DFT results

- Cs2InBiBrCl5 [I4mm]: DFT (PBE) atomic volume 39 Å³ per atom
- arsenic triselenide [C2/m], 2D sheet, 3 layers: HSE06 hybrid DFT E_vac − E_VBM 5.5 eV
- BaS2 [C2/c], neutral O interstitial, 24-atom cell: HSE03 theoretical largest gap near E_F 2.318 eV, theoretical electronic gap between occupied and empty levels 2.318 eV [measured: BaS2 (C2/c): band gap = 2.72 eV (nanostructure, diffuse reflectance)]
- CdMgSTe [P3m1]: HSE06@PBE theoretical electronic band gap 1.4 eV
- sodium bismuth sulfide [R-3m], (11-20) slab, 4.0 Å film: HSE06@PBE E_vac − E_VBM 5.4 eV
- PbSb2O6-type strontium metaantimonate: DFT (PBE) atomic volume 15 Å³ per atom [measured: volume = 14.35 Å³/atom (294 K, diffraction)]
- Ti2Mo2CN [I-4m2], (100) surface, 4.2 Å film: vdW-DF-C09 (remark: doubtful: it includes the strain energy of another functional's geometry) E_surf 2.4 J/m²
- MgZnSSe [P3m1]: DFT (PBE) Voigt–Reuss–Hill shear modulus 21.51 GPa, modulus of elasticity (Hill average) 56.96 GPa, C11 82.52 GPa, C12 40.44 GPa, C13 34.69 GPa, C33 102.2 GPa